Computed values

Measurements on NiCo (alloy, Fm-3m) find a saturation moment per atom of 1.235 μB (magnetic induction). At the PBEsol level, L10 NiCo in P4/mmm, tetragonal shows a magnetic moment per atom of 1.2 μB/atom.
According to PBEsol, CoRh(11-20) surface in P-6m2, hexagonal (slab thickness = 5.2 Å) has a magnetic moment per atom of 1.5 μB/atom.
At the PBEsol level, a film with its surfaces parallel to the (0001) planes of cobalt metal (thickness ≈ 14 Å, Ni substituted for the outermost Co) shows a magnetic moment per atom of 1.3 μB/atom.
At the PBE level, cubic elpasolite CrKRb2F6(110) surface (slab thickness = 9.5 Å) shows a magnetic moment per atom of 0.3 μB/atom.
According to PBEsol, CoBa2HgO4 in P4/mmm, tetragonal has a magnetic moment per atom of 0.2 μB/atom.
According to PBE+D3(BJ), a sheet of HfVTe4 in P2/m (1 layer) has a magnetic moment per atom of 0.3 μB/atom.
According to PBE, diiron arsenide in P4/nmm, tetragonal has a magnetic moment per atom of 1.1 μB/atom.
According to PBE, NiCoFe2 in P4/mmm, tetragonal has a magnetic moment per atom of 2.0 μB/atom.
In the lab, BiMnO3 (phase not stated) shows a saturation moment per atom of 0.72 μB (polycrystal, bulk). At the AM05 level, BiMnO3 in R3c shows a magnetic moment per atom of 0.8 μB/atom.
At the PBE level, hexagonal gadolinium(III) oxide in P-3m1, trigonal shows a magnetic moment per atom of 2.8 μB/atom.
At the PBEsol level, the (0001) surface of CoNi2 in P-3m1 (18.0 Å film) shows a magnetic moment per atom of 1.0 μB/atom.
At the LDA level, Al4CuCdO8 in F-43m, cubic shows a magnetic moment per atom of 0.1 μB/atom.